DFT-r2SCAN gives KB2PO6 (Ama2) an average volume per atom of 11.1 Å³ per atom. r2SCAN+U gives Cs<sub>3</sub>Fe<sub>2</sub>W<sub>9</sub>O<sub>30</sub> (#1) an average volume per atom of 15.3 Å³ per atom. DFT-r2SCAN predicts that Ba2Mn3RuAs4 (C2/m) has an average volume per atom of 22.6 Å³ per atom. DFT-r2SCAN gives CrNiRh (Imma) an average volume per atom of 12.5 Å³ per atom. Experiment gives HgPt2Se3 (C2/m) a volume of 23.82 Å³/atom (diffraction). DFT-r2SCAN predicts that jacutingaite (HgPt<sub>2</sub>Se<sub>3</sub>) has an average volume per atom of 21.5 Å³ per atom. DFT-r2SCAN predicts that Y<sub>4</sub>RhCd (#216) has an average volume per atom of 26.4 Å³ per atom. In experiments on DyPd2Sn (Fm-3m), the volume is 18.97 Å³/atom (diffraction). DFT-PBE predicts that Heusler DyPd2Sn has an average volume per atom of 19.6 Å³ per atom. DFT-PBE gives UVN3 (Pnma) an average volume per atom of 10.9 Å³ per atom. As measured, AgI (F-43m) has a volume of 34.31 Å³/atom (diffraction). DFT-PBE gives AgI (F-43m) an average volume per atom of 36.4 Å³ per atom. r2SCAN+U predicts that NaPb2FeO6 (Pm) has an average volume per atom of 13.5 Å³ per atom. DFT-r2SCAN gives RaCa(CO3)F2 (P63/mmc) an average volume per atom of 14.1 Å³ per atom. In experiments on Ir4ZnB3 (Pmmm), the volume is 11.44 Å³/atom (diffraction). DFT-PBE gives Ir4ZnB3 (Amm2) an average volume per atom of 11.7 Å³ per atom. When BaAl4S7 (Pmn21) is measured, the volume is 22.61 Å³/atom (293 K, diffraction). r2SCANh gives BaAl<sub>4</sub>S<sub>7</sub> (#35) an average volume per atom of 22.4 Å³ per atom. As measured, GdPb3 (Pm-3m) has a volume of 28.13 Å³/atom (diffraction). DFT-r2SCAN gives GdPb<sub>3</sub> (#221) an average volume per atom of 28.8 Å³ per atom. In the lab, ZrO2 (P21/c) shows a volume of 11.72 Å³/atom (diffraction). DFT-PBE gives ZrO<sub>2</sub> (#194) an average volume per atom of 10.7 Å³ per atom. DFT-PBE predicts that Zr3Fe3BeGe2 (P-62m) has an average volume per atom of 15.2 Å³ per atom.